At the WC level, a sheet of PbO shows an electron affinity of 2.17 eV.
At the DFT (PBE) level, a freestanding sheet of Sb₂Te₃ shows an electron affinity of 4.33 eV.
At the DFT (PBE) level, HfZr2TiO8 (Amm2) shows a volume of 11.2 Å³ per atom.
At the DFT (PBE) level, a freestanding sheet of CdBr₂ (cell parameters taken from CdCl₂) (remark: without LO-TO splitting) shows a highest zone-center phonon of 187 cm⁻¹.
Experimentally, unstrained SiC (3C, F-43m) has a band gap of 2.2 eV (298 K). At the GW (G0W0 from LDA) level, zinc-blende SiC ((001)-plane biaxial strain: +0.5%) shows a calculated band gap of 2.20 eV.
At the DFT (PBE) level, tetragonal SiSn (I4̄m2, No. 119) shows a formation energy of 0.42 eV per atom.
In the lab, Al2GaN3 (alloy, P63mc) shows a band gap of 4.87 eV (film, optical transmittance and reflectance). At the HSE06@PBE level, trigonal Al₂GaN₃ (P3̄m1, No. 164) shows a calculated smallest direct gap of 3.941 eV.
At the DFT (r2SCAN) level, orthorhombic TaScLa₂O₇ (Cmmm, No. 65) shows an electron effective mass of 1.79 electron masses.
According to DFT (PBE), Ti3NbO8 (P2/m) has a lattice constant a of 4.707 Å, a lattice constant b of 2.983 Å, a lattice constant c of 9.418 Å, a density of 4.578 g/cm³, a mean distance to the nearest neighbour of 1.984 Å and a β of the conventional cell of 90.58 °.
According to DFT (r2SCAN), tetragonal CoRu₂Nb (P4/mmm, No. 123) has an elastic constant C13 of 226.6 GPa, an elastic constant C33 of 372.1 GPa, an elastic constant C44 of 177.9 GPa, a Poisson's ratio (Hill average) of 0.297, a longitudinal speed of sound in a polycrystal of 6.426 km/s and a transverse speed of sound in a polycrystal of 3.452 km/s.
According to DFT (r2SCAN), hexagonal HfSiC₂ (P6₃mc, No. 186) ((101̄0)-plane biaxial strain: +0.5%) has a static dielectric constant of 16.9.
According to hybrid DFT (HSE06), trigonal Ga₂CS (P3m1, No. 156) has a calculated smallest direct gap of 2.496 eV.
At the DFT (PBEsol) level, rhombohedral CdSnF₄ (R3̄m, No. 166) shows an elastic constant C13 of 80.90 GPa, an elastic constant C33 of 136.2 GPa, an elastic constant C44 of 33.64 GPa, a Poisson's ratio (Hill average) of 0.393, a longitudinal speed of sound in a polycrystal of 4.627 km/s and a transverse speed of sound in a polycrystal of 1.944 km/s.
At the DFT (PBE) level, hexagonal NiCoMo₂P₂ (P6̄2m, No. 189) (shear strain of +3% between the [0001] and [11̄00] directions) shows a mean distance to the nearest neighbour of 2.280 Å, a shortest distance from Co to its first shell of neighbours of 2.191 Å and a longest distance from Co to its first shell of neighbours of 2.855 Å.
At the PET-OMat-S (machine-learned potential) level, monoclinic W₃Nb₂C₂N₃ (Pm, No. 6) ((010)-plane biaxial strain: +3%) shows a volume of 11.3 Å³ per atom.
At the DFT (PBEsol) level, Sr2TiSnO6 (Fm-3m) (+3% uniaxial strain along [110]) (remark: doubtful) shows an electron effective mass of 2.06 electron masses.
At the DFT (PBE) level, K2TaNbO6 (Pmm2) shows a formation energy of -2.62 eV per atom.
According to r2SCAN+rVV10, orthorhombic MoIrO₄ (Cmmm, No. 65) (remark: not the ground state) has a density of states at the Fermi level of 0.191 states/eV per atom, a spin polarisation near the Fermi level of 46.98 % and a largest spin moment on one atom of 0.768 μB.
According to DFT-LDA, Sn3Si5 (Cmm2) (on the lattice of Ge3Si5) has a calculated band gap of 0.00 eV.
According to LAK, hexagonal CrHfN₂ (P6̄m2, No. 187) (remark: doubtful: it includes the strain energy of another functional's geometry) has a formation energy of -0.88 eV per atom.
At the DFT (PBEsol) level, monoclinic Bi₂Sn₆AuNi (C2, No. 5) (ε_biax = -2.25% in the (010) plane, all other strains zero) shows a density of states within about 0.2 eV of the Fermi level of 0.435 states/eV per atom and a mean in-plane stress, positive in tension of -4.012 GPa.
At the PET-OMAD-S+D3(BJ) (machine-learned potential) level, monoclinic Co₂GeSi (P2₁, No. 4) ((001)-plane biaxial strain: +1%) shows a volume of 11.0 Å³ per atom.
According to DFT (PBE), tetragonal AgLi₅O₂S (P4/mmm, No. 123) (-1.5% axial strain in the [100] direction) (remark: doubtful) has a hole mass (harmonic mean over directions) of 1.131 m_e.
According to PET-OMat-S (machine-learned potential), ThGa (Pm-3m) has an energy relative to the Pnma structure of 166.2 meV/atom.